Computed values

Measurements on TlCN (CsCl type, Pm-3m) find a density of 5.96 g/cm³.
Task: estimate the r2SCAN+rVV10 result for TlCN (R3m).
Answer: ρ 6.57 g/cm^3, energy relative to competing phases 385 meV/atom and cohesive energy 4.58 eV/atom

As measured, Cs3Sb (alloy, Fd-3m) has a band gap of 1.6 eV (300 K).
Task: estimate the HSE06 result for Cs3Sb (Pm-3m).
Answer: theoretical band-gap energy 0.00 eV

Task: estimate the r2SCAN result for TlBa2NbO6 (Fm-3m).
Answer: O2 release energy 2.86 eV per molecule and mass loss as O2 in the first decomposition step 2.4 %

Task: estimate the r2SCAN result for tetragonal RbTaO3.
Answer: E_form -2.83 eV/atom

Task: estimate the PBE result for rhombohedral NiF3 (R-3c).
Answer: E_form -1.59 eV/atom

Q: What does the RPA on formation and cohesion (on PBEsol's orbitals) give for fergusonite LaNbO4 (C2/c)?
A: The ACFDT-RPA formation energy is -3.27 eV/atom.

Q: What does r2SCAN give for TmNi4In2 (I4/mmm)?
A: The average volume per atom is 15.5 Å^3/atom.

Q: What does r2SCAN give for Lu3BC (Pm-3m)?
A: The average volume per atom is 19.2 Å^3/atom.